First-principles data

| Crystal | Space group | Theory | Formation energy per atom [eV atom⁻¹] | measured |
|---|---|---|---|---|
| Ba8CdTe3O18 | P21/c | r²SCAN | -2.38 | - |
| zirconium(IV) chloride | P2/c | r2SCAN+rVV10 | -2.16 | formation enthalpy = -233 kcal/mol (298 K) |
| KBi2O2F3 | P4/nmm | r²SCAN | -2.18 | - |
| Pt5GeP | P4/mmm | r²SCAN | -0.30 | - |
| Na2WO4 | Fd-3m | r²SCAN | -2.34 | formation enthalpy = -1545 kJ/mol (reaction calorimetry) |
| Nb4NiGe | P4/mcc | r²SCAN | -0.30 | - |
| Ba2MgMoN4 | P3121 | GGA-PBEsol | -0.96 | - |
| MgNiZnGe | F-43m | r²SCAN | -0.02 | - |
| LaMgSiAs | P-3m1 | GGA-PBEsol | -0.89 | - |
| Li2NiPb | F-43m | r²SCAN | -0.20 | - |
| Zr(SCN)2S | C2/m | r2SCAN+rVV10 | -0.39 | - |
| Na4SnW3O12 | Cc | r2SCAN+rVV10 | -2.20 | - |
| CdHSeF | P6cc | r²SCAN | -1.13 | - |
| BaTe6 | P4/mmm | r2SCAN+rVV10 | -0.40 | - |
| TlZr3Se4 | P-6m2 | GGA-PBEsol | -1.21 | - |
| TlIF | C2/m | rev-vdW-DF2 | -1.15 | - |
| KGaSnO4 | Pmc21 | r²SCAN | -1.90 | - |
| Ta3NbN6 | Cmm2 | r²SCAN | -1.22 | - |
| NaBiO3 | Pnma | r²SCAN | -1.24 | - |
| Ca4In2N | I41/amd | r2SCAN+rVV10 | -0.82 | - |
| NaYNi2O4 | P4/mmm | r²SCAN | -1.99 | - |
| YIr4Cd | F-43m | r²SCAN | -0.42 | - |
| La3SbO7 | Cmcm | r²SCAN | -3.16 | - |
| Ag4IBr4Cl | Cm | r²SCAN | -0.39 | - |
| Zn2(SeO3)Cl2 | P21/c | r2SCAN+rVV10 | -1.30 | - |
| HgIn | R-3m | GGA-PBEsol | -0.04 | - |
| Li2SnGeS4 | C2 | r2SCAN+rVV10 | -0.88 | - |
| K3Au4Zn5 | P-3m1 | r2SCAN+rVV10 | -0.21 | - |
| Zr2SiAsSe2 | P-4m2 | r2SCAN+rVV10 | -1.23 | - |
| Mg2SnSe4 | Pnma | r2SCAN+rVV10 | -1.02 | - |
| Nb6CoGe | Pm-3 | r²SCAN | -0.16 | - |
| Cd2AlCl5 | P1 | r2SCAN+rVV10 | -1.41 | - |